1. hafnium palladium silicide HfPdSi (#187): DFT-HSE06 N(E) within ~0.4 eV of EF 0.325 states/eV per atom, largest normal-mode wavenumber at the simulation cell's Brillouin-zone center 350.2 cm^-1
2. WTi₂C₂Si (#194): PET-OMat-S (machine-learned potential) G_VRH 121.0 GPa, Young's modulus (Voigt–Reuss–Hill average) 303.7 GPa, C11 350.7 GPa, C12 127.1 GPa, C13 139.3 GPa, C33 346.9 GPa
3. thallium potassium fluoride TlKF₂ (#166): DFT-PBEsol (remark: doubtful) conduction-band effective mass 0.62 m0
4. ordered Nb₂.₅Ta₀.₅Ir (#115): DFT-r2SCAN cell volume per atom 17.1 Å³ per atom
5. bismuth niobium oxide BiNbO₄ (#36), +2% biaxial strain parallel to (001), zero out-of-plane strain: PET-OMAD-S (machine-learned potential) strain energy 8.518 meV atom⁻¹, ⟨σ∥⟩ (tension positive) 4.833 GPa
6. L12 MnNi₃ (#221), +1% [001] uniaxial strain: PET-OMat-S (machine-learned potential) strain energy 0.486 meV atom⁻¹, uniaxial stress (tension positive) 1.433 GPa
7. lead iridium rhodium nitride Pb₂IrRhN₂ (#47): HISS (remark: without LO-TO splitting) maximum zone-center phonon frequency (no LO-TO splitting) 859 cm^-1
8. VIn3O4Cl4 (Fmm2): rVV10 G_VRH 23.89 GPa, Young's modulus (Voigt–Reuss–Hill average) 59.51 GPa, highest spin magnetic moment among all atomic sites 1.561 μB, Poisson's ratio (Voigt–Reuss–Hill average) 0.245
9. ordered CsCuClI₀.₅Br₀.₅ (#38): MACE-MPA-0 (machine-learned potential) transverse wave speed cT in a polycrystalline solid 1.298 km s⁻¹, Debye temperature from elastic wave velocities 133.8 K
10. rubidium actinium yttrium sulfide Rb₂AcYS₄ (#10), lattice parameters set to Rb₂AcYSe₄ values: DFT-r2SCAN (remark: without LO-TO splitting) maximum zone-center phonon frequency (no LO-TO splitting) 243 cm^-1
11. Cd4ZnS5 (I-4m2): Stillinger-Weber (force field) C44 37.37 GPa, Poisson's ratio (Voigt–Reuss–Hill average) 0.262, polycrystalline longitudinal sound velocity 4.934 km s⁻¹, transverse wave speed cT in a polycrystalline solid 2.802 km s⁻¹, Debye temperature from elastic wave velocities 322.8 K
12. CdIn₂S₂Se₂ (#5): DFT-r2SCAN static εr 9.5
13. 2H-SnS₂ (#164), under +2.25% shear between [0001] and [112̄0]: DFT (LDA) (remark: doubtful: it relaxed to a cell whose proportions differ from the given one's by over 8%; without LO-TO splitting) maximum zone-center phonon frequency (no LO-TO splitting) 335 cm^-1 [observed: unstrained SnS2 (P-3m1): highest zone-centre phonon 339 cm⁻¹ (single crystal, room-temperature far-infrared reflectivity)]
14. Cs2CdZn2O4 (C2/m): DFT-HSE06 mean bond length at the Cs site for 14-fold coordination 3.357 angstrom
15. Y₂O₂Te (#139), (110) in-plane biaxial strain of -1.6%: DFT-PBEsol minimum optical phonon frequency ω_min at the Γ point (imaginary modes negative) 73.58 cm^-1, isotropic average of the lattice thermal conductivity tensor at room temperature 6.837 W/m-K, 300 K lattice thermal conductivity (LTC) transverse to the c axis 8.567 W/m-K, κl,avg (300 K, no isotope scattering) 6.920 W/m-K
16. Sc3InAlN5 (I4mm): mTASK (remark: doubtful) hole eff. mass (directional harmonic avg.) 0.384 m0
17. ordered CuIn₀.₅Al₀.₅S₂ (#121): DFT-r2SCAN D_calc 4.187 g/cm³, mean nearest-neighbour distance 2.306 angstrom, unit-cell parameter a 5.417 angstrom, unit-cell parameter c 10.74 angstrom, ⟨d⟩ from the In site to its 4 NNs 2.487 angstrom
18. SrAlPdGe2 (I-4m2): DFT-PBEsol formation energy from the elements -0.63 eV/atom
19. calcium tin telluride Ca₂SnTe₃ (#71): PET-OMAD-S (machine-learned potential) (remark: without LO-TO splitting) maximum zone-center phonon frequency (no LO-TO splitting) 181 cm^-1
20. Hf₂ZrS₄Se₂ (#8): r2SCAN+rVV10 formation energy from the elements -1.77 eV/atom
21. Mg2Sc2Zr (I4/mmm): DFT-PBEsol formation energy from the elements -0.06 eV/atom
22. molybdenum nitride MoN₂ (#194), ε = +2.4% along [112̄0], all other strain components zero: DFT-HSE06 calculated lowest direct bandgap 1.464 eV
23. AuPS₂ (#8), +0.8% [001] uniaxial strain: PET-OMAD-S+D3(BJ) (machine-learned potential) (remark: without LO-TO splitting) maximum zone-center phonon frequency (no LO-TO splitting) 625 cm^-1
24. intermetallic LaAu₄Sn (#191): PET-OMat-S (machine-learned potential) cell volume per atom 22.7 Å³ per atom
25. lithium strontium silver oxide LiSr₂AgO₄ (#123), ε = +3% along [001], all other strain components zero: rVV10 calculated band gap Eg 0.52 eV
26. silver gold oxide AgAuO₂ (#63): DFT-HSE06 D_calc 8.676 g/cm³, mean nearest-neighbour distance 2.115 angstrom, unit-cell parameter a 3.822 angstrom, b-axis length 11.42 angstrom, unit-cell parameter c 5.908 angstrom, ⟨d⟩ from the Ag site to its 6 NNs 2.577 angstrom
27. ordered Sn₀.₁₂₅Ge₀.₇₅Si₀.₁₂₅ (#82), (001) in-plane biaxial strain of +3%: GFN1-xTB (tight binding) calculated band gap Eg 0.00 eV
28. TlSbF₄ (#5), (001) in-plane biaxial strain of +1%: HSE06+BSE Eb^exc of the direct-exciton ground state 1.290 eV, energy of the lowest optically active exciton 4.164 eV, n at 589 nm including e–h interaction 1.864
29. intermetallic Mg₆InSn (#123): DFT-HSE06 (remark: without LO-TO splitting) maximum zone-center phonon frequency (no LO-TO splitting) 239 cm^-1
30. Sr₂SiF₈ (#12): DFT-r2SCAN (remark: doubtful) hole eff. mass (directional harmonic avg.) 2.743 m0
31. intermetallic WPtCd (#129), (001) in-plane biaxial strain of +1.5%: DFT-HSE06 (remark: without LO-TO splitting) maximum zone-center phonon frequency (no LO-TO splitting) 218 cm^-1
32. CdI2-type SiS2 (P-3m1), +0.5% uniaxial strain along [11-20]: rev-vdW-DF2 (remark: without LO-TO splitting) maximum zone-center phonon frequency (no LO-TO splitting) 556 cm^-1 [observed: unstrained SiS2 (bulk chain structure of edge-sharing tetrahedra, Ibam): highest zone-centre phonon 630 cm⁻¹ (Raman)]